Simulation summary

Calculations on tetragonal SnSe₂ (tin(IV) selenide) in No. 122 with hybrid DFT (HSE06) yield a theoretical Eg of 2.19 eV. As measured, SnSe2 (P-3m1) has a band gap of 1.02 eV.
With TASK, we obtain for tetragonal Li₆Si₂O₇ (hexalithium disilicate) in No. 113 a theoretical Eg of 7.51 eV.
With DD-r²SCANH with spin-orbit coupling, we obtain for K2ZrTeO6 in Fm-3m a theoretical Eg of 5.46 eV.
With hybrid DFT (HSE06), we obtain for cubic langbeinite Na₂Mg₂S₃O₁₂ a theoretical Eg of 6.94 eV.
With DFT (r2SCAN), we obtain for rhombohedral Hf₇Sr₂O₁₆ in No. 148 a theoretical Eg of 5.02 eV.
Calculations on orthorhombic MgBaTe₂ in No. 62 with hybrid DFT (HSE06) yield a theoretical Eg of 2.34 eV.
With hybrid DFT (HSE06), we obtain for ordered inverse spinel magnesium indate in No. 91 a theoretical Eg of 3.05 eV.
Calculations on Ag3SbS4 in Pmn21 with hybrid DFT (HSE06) yield a theoretical Eg of 1.19 eV.
With GW (G0W0@r²SCAN), we obtain for xenotime-type lutetium orthoarsenate (start: r²SCAN) a theoretical Eg of 7.05 eV.
With DFT (PBEsol), we obtain for orthorhombic Nb₃TiC₄ in No. 65 a theoretical Eg of 0.00 eV.
With hybrid DFT (HSE06), we obtain for spinel MgSc2Se4 in Fd-3m a theoretical Eg of 2.03 eV. In experiments on MgSc2Se4 (Fd-3m), the optical gap is 2.3 eV (a weak edge, below a stronger one near 2.8 eV, at 295 K, from a Tauc plot of absorption, on a powder).
Calculations on Cu2ZnSiSe2S2 in Pmn21 with DFT (r2SCAN) yield a theoretical Eg of 1.25 eV.